Simulation summary

At the MS0 level, neutral Na on the Ta site (site 1 of 2) in NaSr2Ta3O9 (P-3m1) (45-atom simulation cell, with respect to the elemental phases) (remark: doubtful: it includes the strain energy of another functional's geometry) shows a formation energy E_f of -0.54 eV.
At the HSE06 level, a Li substitutional on Cu in chalcopyrite CuGaS2 (1-in-10 replacement) (remark: doubtful: it includes the strain energy of another functional's geometry) shows a substitutional energy of -1.68 eV.
According to PBEsol, BaIr4Si4 (I4/m) has a compression modulus of 174 GPa.
At the PBEsol level, Ru2BC3 (Fmm2) shows a density of 7.936 g/cm^3, an average nearest-neighbor distance ⟨dNN⟩ of 1.727 Å, a lattice parameter along the a axis of 5.253 Å, a unit cell dimension b of 9.300 Å, a c-axis lattice parameter of 8.532 Å and a mean interatomic distance between boron and its 3 nearest neighbouring atoms of 1.587 Å.
According to HSE06, a Sc substitutional on Ba in Ba3W2O9 (R-3c) (1-in-6 replacement) has a calculated largest eigenvalue gap in the neighborhood of the Fermi level of 3.992 eV, a calculated E_gap (HOMO-LUMO) of 0.882 eV, a total magnetization of the cell of 1 Bohr magnetons and a largest on-site spin moment of 0.206 Bohr magnetons.
At the N12 level, a Ge substitutional on Si (5-fold site) in La2Pt4CuSi3 (C222) (1-in-9 replacement) shows a density of electronic states g(E) within roughly 0.4 eV on either side of the Fermi level of 0.559 states/eV per atom.
According to DD-r²SCANH, Li substituting for Al (4-fold site) in sillimanite (Al2SiO5) (Pnma) (1 in 8) has a calculated E_gap (HOMO-LUMO) of 4.806 eV, a total magnetization of the cell of 2 Bohr magnetons and a largest on-site spin moment of 0.757 Bohr magnetons.
According to HISS, the (10-11) facet of GeSi5 (R32) (11.1 Å layer with hydrogen surface passivation) has a calculated band-gap energy of 2.07 eV.
According to PBEsol, the (110) facet of TaCuZn2 (P4mm) (7.9 Å thick layer) has a specific surface energy of 1.94 J/m^2.
According to PET-OMat-S (machine-learned potential), Pt3Sn2 (Pnma) has a lowest zone-center optical phonon frequency (negative if imaginary) of -34.25 cm^-1.
According to r²SCAN, Sc4ZrN5 (Immm) has an E_form of -2.19 eV per atom.
According to TM, a neutral Ca vacancy in Ca2SnS4 (Pbam) (28-atom cell) has a calculated largest eigenvalue gap in the neighborhood of the Fermi level of 0.812 eV and a calculated E_gap (HOMO-LUMO) of 0.000 eV. Experimentally, undoped Ca2SnS4 (orthorhombic) has a band gap of 2.32 eV.
According to PBEsol, a W substitutional on Ta (next to 8 Ta) in Ta8Pt (Fmmm) (1-in-32 replacement) has a density of electronic states g(E) within roughly 0.4 eV on either side of the Fermi level of 0.850 states/eV per atom.
According to MS1, the (010) facet of Cd3Hg2S2Te3 (Cm) (8.8 Å thick layer) has an electron affinity χ of 4.12 eV.
At the rev-vdW-DF2 level, the (11-20) facet of RbLi2YCl6 (R-3) (9.7 Å thick layer) shows a calculated band-gap energy of 4.39 eV.
At the LDA level, P substituting for As in CaMgAsO4F (C2/c) (1 in 4) shows a calculated largest eigenvalue gap in the neighborhood of the Fermi level of 4.404 eV and a calculated E_gap (HOMO-LUMO) of 4.404 eV.
At the HSE06 level, neutral Bi on the In site in MgInBi (Pnma) (24-atom supercell) shows a density of electronic states g(E) within roughly 0.4 eV on either side of the Fermi level of 0.279 states/eV per atom.
At the PBEsol level, Sc4RuAg (P4/mmm) shows a density of electronic states g(E) within roughly 0.4 eV on either side of the Fermi level of 1.225 states/eV per atom.
At the r²SCAN level, SbAsP6 (R3) (remark: doubtful) shows a direction-averaged hole mass mh (harmonic mean) of 0.574 mₑ.
At the r²SCAN+rVV10 level, a two-dimensional structure of NpO2F2 (R-3m) (1-layer) shows a largest on-site spin moment of 1.107 Bohr magnetons.
At the PET-OMat-S (machine-learned potential) level, HfMoAs (P-62m) shows a lowest zone-center optical phonon frequency (negative if imaginary) of 87.14 cm^-1.
At the PBEsol+DMFT level, Fe3Ni4 (Immm) shows a maximum long-time d-shell magnetic moment in the paramagnetic phase of 2.298 Bohr magnetons and a max. d-shell μ_inst of 2.618 Bohr magnetons.
At the HSE06 level, the (110) facet of V2NiCu (P4/mmm) (8.8 Å thick layer) (remark: doubtful: it includes the strain energy of another functional's geometry) shows a specific surface energy of 2.43 J/m^2.
At the HSE06 level, the (110) surface of rock-salt SrS (Fm-3m) (8.4 Å film) shows a VBM depth below vacuum of 4.79 eV.
According to MS0, the (10-11) facet of SrTiO3 (R-3) (17.8 Å thick layer) has a VBM depth below vacuum of 4.59 eV. When SrTiO3 (cubic perovskite, Pm-3m) is measured, the ionisation energy is 7.5 eV ((001) face, photoelectron spectroscopy).
At the PBEsol level, ZnTiSiO5 (Cc) shows a calculated largest eigenvalue gap in the neighborhood of the Fermi level of 3.091 eV and a calculated E_gap (HOMO-LUMO) of 3.091 eV.
According to HSEsol, an Ag substitutional on Ti in Ti2GaC MAX phase (P63/mmc) (1-in-16 replacement) has a density of electronic states g(E) within roughly 0.4 eV on either side of the Fermi level of 0.361 states/eV per atom.
According to Stillinger-Weber (force field), the (010) facet of HgZn2S3 (Cmc21) (10.2 Å thick layer) has a specific surface energy of 0.97 J/m^2.
According to MACE-MPA-0 (machine-learned potential), ordered Mg1.5Zn4.5Al (Immm) has an E_form of -0.03 eV per atom.
At the HISS level, the (100) surface of Mg2Zn3S5 (I-4m2) (5.8 Å film) shows a calculated band-gap energy of 3.89 eV.
At the HSE06 level, the (10-10) facet of GaF3 (R-3c) (7.2 Å thick layer) (remark: doubtful: two programs disagree under PBEsol) shows a specific surface energy of 0.69 J/m^2.
According to r²SCAN+D3(BJ)-ATM, Y6Ge3Se2Te (C2/m) has a density of electronic states g(E) within roughly 0.4 eV on either side of the Fermi level of 0.185 states/eV per atom.